First-principles data

1. LiO₄I (I4₁/a), sheet, number of layers: 2: r²SCAN+D4 theoretical band gap 2.55 eV
2. fluorite CaF₂ (1 1 1) surface, d_slab = 12.7 Å: HSE06@PBE theoretical smallest direct gap 8.888 eV; vs expt.: bulk CaF2 (Fm-3m): smallest direct gap = 12.1 eV (far-UV reflectance)
3. 2H-SiC (101̄0) surface (P6₃mc), H-capped slab of thickness 13.3 Å: MS2 electron affinity 2.25 eV
4. ordered Mg₀.₂Cd₀.₈Se₀.₆Te₀.₄ (112̄0) surface (R3m), d_slab = 8.8 Å: LAK (remark: doubtful: it includes the strain energy of another functional's geometry) surface energy 0.32 J/m2
5. CaC2-type LaC₂, N_C center, site fraction 1/16: PET-OMat-S (machine-learned potential) substitution energy -1.52 eV
6. SrTiO3 (Pm), Bi substituting for Ti, 1 in 6: PBEsol lattice constant a 3.929 Å, lattice constant b 3.948 Å, lattice constant c 4.048 Å, mean distance from the doped site to its 6 nearest neighbours 2.148 Å, change in volume per atom 6.370 %
7. ordered GaP₀.₅As₀.₅ (F4̄3m), neutral P_Ga center (next to 2 As and 2 P), cell size N_atoms = 32: PBEsol mean outward shift of the defect site's first shell of neighbours -0.004 Å, largest shift of a host atom 0.068 Å
8. γ-CsPbBr₃: HSE06@PBE theoretical band gap 3.69 eV